intermetallic MgMnCo$_2$ (No. 166) by DFT (r2SCAN) (remark: doubtful) → atomic volume 12.8 Å³/atom
LaPd$_3$B (lanthanum palladium boride) (No. 221), in the YbPd$_3$B lattice by DFT (r2SCAN) → density of states within about 0.2 eV of the Fermi energy 0.808 states/eV per atom
MgCd2Zn3Te6 (Pmm2) by DFT-PBEsol (remark: doubtful) → average electronic part of the relative permittivity 8.353, static refractive index n(0) averaged over directions 2.890
Ca$_2$HgO$_2$Cl$_2$ (No. 12) by MACE-MPA-0+D3(BJ) (machine-learned potential) → atomic volume 19.8 Å³/atom
LaTlTe2 (R-3m) by MACE-MPA-0 (machine-learned potential) → polycrystalline shear modulus in the Voigt-Reuss-Hill approximation 15.39 GPa, polycrystalline Young's modulus (Hill) 39.27 GPa, elastic constant C$_{11}$ 54.44 GPa, elastic constant C$_{12}$ 17.24 GPa, elastic constant C$_{13}$ 19.47 GPa, elastic constant C$_{33}$ 43.17 GPa
CaAgTeF (No. 129), uniaxial [001] strain of +1% by PET-MAD-S 1.6 (machine-learned potential) → atomic volume 21.0 Å³/atom
intermetallic Ti$_3$RuZn$_2$ (No. 139), I4/mmm configuration, 67% heteroatomic pairs by PET-OMat-S (machine-learned potential) → incompressibility 137 GPa
intermetallic Rh$_2$Ni (No. 164) by PET-OMat-S (machine-learned potential) → lowest optical-branch frequency at the BZ center (negative for an imaginary mode) 107.8 1/cm
NaZn$_4$As$_3$ (sodium zinc arsenide) (No. 166), uniaxial [11$\bar{2}$0] strain of -1.6% by DFT-PBEsol → density of states within about 0.2 eV of the Fermi energy 0.065 states/eV per atom, strain energy E$_s$ 1.494 meV atom⁻¹, σ$_{uniaxial}$ (tensile > 0) -1.384 GPa
SrSn2Se3 (Immm), -1.2% uniaxial strain along [010] by hybrid DFT (HSE06) → cell parameter a 4.335 Å, lattice constant b 6.028 Å, lattice constant c 13.04 Å, density ρ 5.479 g/cm3, mean nearest-neighbour (NN) spacing 3.015 Å, shortest Se nearest-neighbour distance 3.014 Å
Sc2Zr2Se3S3 (Pm) by DFT (r2SCAN) → cell parameter a 6.442 Å, lattice constant b 6.351 Å, lattice constant c 6.494 Å, density ρ 4.340 g/cm3, mean nearest-neighbour (NN) spacing 2.628 Å, β (conventional cell) 119.3 deg
PbSnSe$_2$ (lead tin selenide) (No. 38) by optB86b-vdW → hole conductivity effective mass (directional harmonic mean) 0.161 m₀
intermetallic ScRh$_2$Ga$_4$ (No. 166) by optB88-vdW (remark: doubtful: it includes the strain energy of another functional's geometry) → formation energy from the elements -0.60 eV atom⁻¹
InGaP2 (P3m1) by GFN1-xTB (tight binding) → atomic volume 24.1 Å³/atom
TaCoPt2Al4 (P4/mmm, tetragonal) by MS-PBEl → net magnetic moment μ 0.14 Bohr magnetons per atom
MnCu4Zn5 (P4/mmm) by PET-OMat-S (machine-learned potential) → lowest optical-branch frequency at the BZ center (negative for an imaginary mode) 57.10 1/cm
Mo3TiS7Te (Pm) by optPBE-vdW → formation energy from the elements -0.95 eV atom⁻¹
TaPt$_3$Se$_8$ (tantalum platinum selenide) (No. 12), uniaxial [001] strain of -0.8% by r2SCAN+D3(BJ) → maximum first-shell bond length around tantalum 2.608 Å, mean lateral strain ε$_{lat}$ 0.343 %
AgZn2InSe4 (Pm) by SG4 → incompressibility 57 GPa
Ba$_2$TlNbO$_6$ (barium thallium niobium oxide) (No. 148), uniaxial [0001] strain of -0.8% by DFT (r2SCAN) (remark: doubtful) → hole conductivity effective mass (directional harmonic mean) 0.744 m₀
LaNiNb$_2$O$_7$Cl (No. 123) by hybrid DFT (HSE06) → theoretical band gap 2.94 eV
SnPtS$_2$Se$_2$ (No. 6) by evGW0@PBEsol → theoretical band gap 1.01 eV
TaMoReSe$_6$ (tantalum molybdenum rhenium selenide) (No. 8), shear strain of +0.75% between the [001] and [010] directions by HSE06+D3(BJ) → theoretical band gap 0.98 eV
As2FeV (Pmc21), two-up, two-down spin sequence by hybrid DFT (HSE06) → theoretical band gap 0.00 eV
Hg$_3$SnSe$_3$Te (No. 38) by r2SCAN+rVV10 (remark: doubtful: it includes the strain energy of another functional's geometry) → formation energy from the elements -0.20 eV atom⁻¹
scheelite-type BaMoO4 (I41/a), +3% biaxial strain in the (001) plane by PET-OMat-S (machine-learned potential) → strain energy E$_s$ 8.195 meV atom⁻¹, mean in-plane stress (negative in compression) 2.380 GPa
CuNbO$_3$ (copper niobium oxide) (No. 148) by MACE-MPA-0 (machine-learned potential) → atomic volume 12.0 Å³/atom; vs experimental value: CuNbO3 (C2/m): volume = 13.54 Å³/atom (diffraction)
LaCeCu$_2$Si$_2$ (lanthanum cerium copper silicide) (No. 164) by SevenNet-0 (machine-learned potential) → incompressibility 84 GPa
CrTa$_4$NbB$_6$ (chromium tantalum niobium boride) (No. 10) by hybrid DFT (HSE06) → formation energy from the elements -0.51 eV atom⁻¹
intermetallic MnNiGa$_4$ (No. 123), in the MnNiSi$_4$ lattice by WC → net magnetic moment μ 0.31 Bohr magnetons per atom
ScNbRuIn (P4mm), +1.6% uniaxial strain along [100] by mTASK → density of states within about 0.2 eV of the Fermi energy 0.673 states/eV per atom, mean magnitude of the group velocity on the Fermi surface 2.771 10⁵ m/s
intermetallic AuZn$_5$ (No. 65) by SCAN+rVV10 → density of states within about 0.2 eV of the Fermi energy 0.240 states/eV per atom